- tungsten(IV) sulfide (WS2) (P6_3/mmc): PET-OMat-S+D3(BJ) (machine-learned potential) V/N 18 Å^3/atom [measured: volume = 17.68 Å³/atom (diffraction)]
- ordered WS0.25Se1.5Te0.25 (Cm): GFN1-xTB (tight binding) V/N 19 Å^3/atom
- In2GeHfO7 (Cm): MACE-MPA-0 (machine-learned potential) V/N 15 Å^3/atom
- TiAlN (P31m): DFT (PBE) V/N 12 Å^3/atom